Simulation summary

Ba4BiAs in Cmcm, #63 by PBE => V/N 42.2 Å³ per atom
IGZO in R3m, #160 by PBEsol => V/N 11.7 Å³ per atom
niobium(V) oxide in Pbam, #55 by SevenNet-0+D3(BJ) (machine-learned potential) (remark: doubtful: it relaxed to a cell whose proportions differ from the given one's by over 8%) => V/N 16.9 Å³ per atom; vs experiment: Nb2O5 (C2/c): volume 11.91 Å³/atom (diffraction)
Sc3InGa4N8 in P1 by PBEsol => V/N 12.9 Å³ per atom